Simulation summary

Calculations on chalcopyrite ZnSiP2 (+0.8% biaxial strain parallel to (001)) with DFT (LDA) yield a hole mass (harmonic mean over directions) of 0.262 m_e. Measurements on unstrained ZnSiP2 (I-42d) find a hole mass of 0.4 m_e.

Calculations on orthorhombic C2Cl4N3P (Cmcm) with mBJ yield a hole mass (harmonic mean over directions) of 2.422 m_e.

Calculations on orthorhombic AgSbS2 (Pnma) (+0.5% biaxial strain parallel to (010)) with DFT (r2SCAN) yield a hole mass (harmonic mean over directions) of 1.507 m_e, an energy relative to the unstrained cell of 0.215 meV/atom and a mean in-plane stress, positive in tension of 0.396 GPa.

With DFT (r2SCAN), we obtain for Ag2ZnSiSe2Te2 (C2) (-1% uniaxial strain along [100]) (remark: doubtful) a hole mass (harmonic mean over directions) of 0.279 m_e.

Calculations on monoclinic Mg3Cd2Zn3S8 (Cm) (under 12 GPa pressure) with DFT (PBEsol) yield a hole mass (harmonic mean over directions) of 0.566 m_e.

Calculations on chlorothiazide (C7H6ClN3O4S2) (P1) (+0.5% biaxial strain parallel to (001)) with r2SCAN+D3(BJ) (remark: doubtful) yield a hole mass (harmonic mean over directions) of 5.707 m_e.

With DFT (PBEsol), we obtain for cubic perovskite CsPbF3 a hole mass (harmonic mean over directions) of 0.325 m_e.

With DFT (r2SCAN), we obtain for orthorhombic BaSrPb4O6 (Amm2) (remark: doubtful) a hole mass (harmonic mean over directions) of 0.670 m_e.

Calculations on Cd2GeSe4 (I-42m) with vdW-DF-cx yield a hole mass (harmonic mean over directions) of 0.750 m_e.

With EV93, we obtain for tetragonal Cs2GeCl3Br (I4mm) (same cell size and shape as Cs2SnCl3Br) a hole mass (harmonic mean over directions) of 0.432 m_e.

With TASK, we obtain for monoclinic As2SeOBr2 (Pm) a hole mass (harmonic mean over directions) of 1.092 m_e.

With rev-vdW-DF2, we obtain for dimorphite (As4S3) (under 0.5 GPa pressure) a hole mass (harmonic mean over directions) of 0.716 m_e.

With MVS, we obtain for orthorhombic Sr2Ca2SiGe (Imma) (+3% biaxial strain in (001), no Poisson relaxation) a hole mass (harmonic mean over directions) of 0.667 m_e.

Calculations on trigonal RbGeBiI6 (P312) with DFT (r2SCAN) yield a hole mass (harmonic mean over directions) of 6.115 m_e.

With rVV10, we obtain for triclinic C5H9NO6S (P-1) (+3% uniaxial strain parallel to [001]) (remark: doubtful) a hole mass (harmonic mean over directions) of 5.156 m_e.

With DFT (r2SCAN), we obtain for monoclinic Na2LaScTe4 (P2/m) a hole mass (harmonic mean over directions) of 0.414 m_e.

With DFT (r2SCAN), we obtain for monoclinic Bi2TaAsO8 (P2/c) a hole mass (harmonic mean over directions) of 0.958 m_e.

With DFT (PBEsol), we obtain for NaCl-type BaO a hole mass (harmonic mean over directions) of 0.962 m_e, a shear modulus (Hill average) of 38.50 GPa, a Young's modulus (Hill average) of 99.20 GPa, an elastic constant C11 of 138.2 GPa and an elastic constant C12 of 48.14 GPa. As measured, BaO (Fm-3m) has a shear modulus of 35.4 GPa, a C11 of 126.1 GPa (experimental value quoted from Madelung's handbook) and a C12 of 49 GPa.

With BLYP, we obtain for triclinic Cu2ZnSnO4 (P-1) (P-1-type ordering) (remark: doubtful) a hole mass (harmonic mean over directions) of 1.629 m_e.

With DFT (r2SCAN), we obtain for orthorhombic AlGaS2Te (Pmm2) (under +4.5% shear between [100] and [001]) a hole mass (harmonic mean over directions) of 1.992 m_e, an energy relative to the unstrained cell of 3.964 meV/atom and a shear stress of 1.093 GPa.

Calculations on InNbO4 (P2/c) (+1% uniaxial strain along [010]) with DFT (r2SCAN) (remark: doubtful) yield a hole mass (harmonic mean over directions) of 2.011 m_e.

Calculations on Mg2Hg2S3Se (R3m) with DFT (r2SCAN) yield a hole mass (harmonic mean over directions) of 0.296 m_e and a median energy of the optical transitions of 5.412 eV.

With DFT (PBEsol), we obtain for trigonal Ba5TaSb3O15 (P3m1) (same cell size and shape as Sr5TaSb3O15) (remark: doubtful) a hole mass (harmonic mean over directions) of 1.601 m_e.

With DFT (PBEsol), we obtain for In2AlGa2P4As (Cm) (-1.2% uniaxial strain along [100]) a hole mass (harmonic mean over directions) of 0.321 m_e, an energy relative to the unstrained cell of 1.234 meV/atom and a uniaxial stress, positive in tension of -1.410 GPa.

With DFT (r2SCAN), we obtain for hexagonal SrO (P6_3/mmc) (+1% biaxial strain parallel to (11-20)) a hole mass (harmonic mean over directions) of 0.848 m_e, a median energy of the optical transitions of 8.898 eV, an energy relative to the unstrained cell of 1.856 meV/atom and a mean in-plane stress, positive in tension of 1.938 GPa.

With DFT (r2SCAN), we obtain for rhombohedral CsRbBr2I4 (R-3m) a hole mass (harmonic mean over directions) of 1.704 m_e, a shear modulus (Hill average) of 3.55 GPa, a Young's modulus (Hill average) of 9.41 GPa, an elastic constant C11 of 15.57 GPa and an elastic constant C12 of 7.75 GPa.

Calculations on rhombohedral Cd2Sc3AlO8 (R-3m) with DFT (r2SCAN) yield a hole mass (harmonic mean over directions) of 0.950 m_e.

With DFT (PBEsol), we obtain for monoclinic Nb2O5 (C2/m) (remark: doubtful: a label or description may not fit the structure that was computed) a hole mass (harmonic mean over directions) of 1.169 m_e.

With BEEF-vdW, we obtain for monoclinic Ti3Ni3PtAs4 (Cm) a hole mass (harmonic mean over directions) of 1.327 m_e.

Calculations on rhombohedral KLi2LaCl6 (R3) with hybrid DFT (HSE06) (remark: doubtful) yield a hole mass (harmonic mean over directions) of 3.655 m_e.

Calculations on O1-NiO2 (under +2.25% shear between [11-20] and [1-100]) with r2SCAN+D3(BJ) (remark: doubtful) yield a hole mass (harmonic mean over directions) of 3.417 m_e.

With DFT (r2SCAN), we obtain for orthorhombic Mg2TiSiN4 (Pmc2_1) (remark: doubtful) a hole mass (harmonic mean over directions) of 1.876 m_e.